DFT results

rigid-ion Morse (force field) predicts that BaSrZrSnO6 (No. 216) (+2.4% biaxial (001) strain at constant perpendicular cell length) has an E_strain of 18.86 meV atom⁻¹ and an average in-plane stress (tensile positive) of 8.290 GPa.
EAM (force field) predicts that PtAgCu4 (No. 6) (ε_biax = +1% in the (001) plane) has a mean atomic volume of 13.2 Å³ per atom.
r²SCAN predicts that CoNi3Si8 (No. 123) has a mean atomic volume of 12.7 Å³ per atom.
GLLB-SC predicts that Ga5AlAs6 (No. 156) has an electron effective mass of 0.04 m_e.
AM05 gives KCdI2Br (No. 123) a mean atomic volume of 38.6 Å³ per atom.
r²SCAN gives zinc(II) sulfide (ZnS) (No. 186) an a of 3.810 Å, a cell length c of 49.77 Å, a calculated density of 4.138 g/cm3, a mean nearest-neighbor separation of 2.333 Å, a shortest Zn–neighbor distance in the first coordination shell of 2.332 Å and a longest Zn bond length in the first coordination shell of 2.338 Å. In experiments on it, a = 3.82, c = 50.08 Å (16-layer polytype, diffraction). In experiments on ZnS (hexagonal, P63mc), the density is 3980 kg/m³ (298 K).
GGA-PBEsol predicts that Au10CdSn (No. 5) (+1.5% biaxial (001) strain at constant perpendicular cell length) has a mean nearest-neighbor separation of 2.861 Å, a shortest Cd–neighbor distance in the first coordination shell of 2.857 Å and a longest Cd bond length in the first coordination shell of 2.993 Å.
r²SCAN predicts that Re3MoO12 (No. 229) has a calculated electronic band gap of 0.00 eV.
GGA-PBE predicts that VRuSi (No. 216) has a mean atomic volume of 15.6 Å³ per atom.
r²SCAN+rVV10 predicts that MgSnO2 (No. 129) has a mean atomic volume of 14.4 Å³ per atom.
MACE-MPA-0 (machine-learned potential) gives NbTiO4 (No. 119) a mean atomic volume of 12.5 Å³ per atom.
DFT-LDA predicts that NbCoSi (P-62m) has an average DOS within approximately ±0.2 eV of the Fermi level of 0.857 states/eV per atom.
LDA+U gives Li2CoTiO4 (No. 2) a highest spin magnetic moment among all atomic sites of 2.612 Bohr magnetons.
GGA-PBE gives ordered Ga0.75Al0.25N (No. 215) a calculated electronic band gap of 2.15 eV. In the lab, Ga0.75Al0.25N (alloy, P63mc) shows a band gap of 3.95 eV (film, 106 nm, 300 K, spectroscopic ellipsometry).
SevenNet-l3i5 (machine-learned potential) predicts that ordered CuMnAs0.5P0.5 (No. 99) (remark: not the ground state) has a Voigt–Reuss–Hill shear modulus of 43.82 GPa, an E_VRH of 112.1 GPa, a second-order elastic constant C11 of 139.2 GPa, a second-order elastic constant C12 of 80.37 GPa, a second-order elastic constant C13 of 36.27 GPa and a second-order elastic constant C33 of 176.4 GPa.
GGA-PBE predicts that ordered NiSi0.75Ge0.25 (No. 6) (ε_biax = -1.5% in the (001) plane) has an a of 5.132 Å, a length of lattice vector b of 3.358 Å, a cell length c of 5.777 Å, a calculated density of 6.533 g/cm3, a mean nearest-neighbor separation of 2.294 Å and a shortest Si–neighbor distance in the first coordination shell of 2.272 Å.
PW91 gives ordered SnS1.75Se0.25 (No. 160) (ε_biax = +3.6% in the (0001) plane) (remark: doubtful) a direction-averaged hole mass m_h (harmonic mean) of 0.765 m_e.
DFT-LDA predicts that Sr4ScNbO8 (C2/m) (+1% uniaxial strain along [010]) has a calculated lowest direct bandgap of 2.238 eV.
GGA-PBEsol gives ordered Ge2.5Si0.5N4 (No. 216) (uniaxially strained by +4.5% along [111]) an electron effective mass of 0.40 m_e.
GGA-PBE gives ordered Sn0.2Si0.8C (No. 44) a direction-averaged hole mass m_h (harmonic mean) of 0.599 m_e.
HSE gives lithium zinc nitride (LiZnN) (No. 129) (remark: doubtful: it includes the strain energy of another functional's geometry) a total energy with respect to the F-43m-ordered phase of 96.94 meV atom⁻¹.
HSE06@PBE predicts that InAl2As3 (No. 119) has a calculated electronic band gap of 1.94 eV.
r²SCAN+rVV10 gives NiN6H12O4 (C2/m) (+3.6% uniaxial strain along [010]) an a of 10.34 Å, a length of lattice vector b of 6.820 Å, a cell length c of 5.743 Å, a calculated density of 1.976 g/cm3, a mean nearest-neighbor separation of 1.128 Å and a shortest H–neighbor distance in the first coordination shell of 1.020 Å. In the lab, NiN6H12O4 (C2/m) shows a = 10.628, b = 6.887, c = 5.974 Å (single crystal, 295 K, single-crystal X-ray diffraction, on the paper's own axes). In the lab, unstrained NiN6H12O4 (trans, monoclinic, C2/m) shows a density of 1.82 g/cm³ (295 K).
PET-OMat-S (machine-learned potential) predicts that ordered GeS0.5Te0.5 (No. 6) (ε_biax = +1.6% in the (100) plane) has a mean atomic volume of 27.4 Å³ per atom.
r²SCAN+rVV10 gives WCrO6 (No. 38) a direction-averaged hole mass m_h (harmonic mean) of 1.477 m_e.
optB88-vdW predicts that Sr2RuNbO6 (No. 87) (-4.5% biaxial (001) strain at constant perpendicular cell length) has an average DOS within approximately ±0.2 eV of the Fermi level of 0.330 states/eV per atom, a spin polarisation in the vicinity of the Fermi level of -72.00 % and a highest spin magnetic moment among all atomic sites of 0.668 Bohr magnetons.
optB88-vdW gives ordered HfS0.5Se0.5Te (No. 156) (P3m1 ordering, 40% unlike pairs) an average DOS within approximately ±0.4 eV of the Fermi level of 0.209 states/eV per atom.
GW (G0W0 from LDA) predicts that Mg3PSb (No. 156) (pressurized to 4 GPa) has a calculated lowest direct bandgap of 1.314 eV.
rev-vdW-DF2 gives C40 vanadium disilicide (uniaxially strained by -4.5% along [11-20]) an average DOS within approximately ±0.2 eV of the Fermi level of 0.586 states/eV per atom.
GGA-PBEsol predicts that PbSrSn2O6 (No. 123) has a second-order elastic constant C33 of 299.8 GPa, a second-order elastic constant C44 of 81.06 GPa, a ν (Hill average) of 0.263, a longitudinal acoustic velocity (polycrystalline average) of 6.010 km/s, a polycrystalline transverse sound velocity of 3.408 km/s and a Θ_D (elastic) of 474.0 K.
PET-OMat-S (machine-learned potential) gives TiNbRu4Al2 (No. 166) a Voigt–Reuss–Hill shear modulus of 96.78 GPa, an E_VRH of 252.2 GPa, a second-order elastic constant C11 of 341.8 GPa, a second-order elastic constant C12 of 148.4 GPa, a second-order elastic constant C13 of 148.9 GPa and a second-order elastic constant C33 of 342.4 GPa.
GGA-PBE predicts that ordered ZnGa0.5Al1.5 (No. 47) (pressurized to 3 GPa) has an average DOS within approximately ±0.2 eV of the Fermi level of 0.372 states/eV per atom.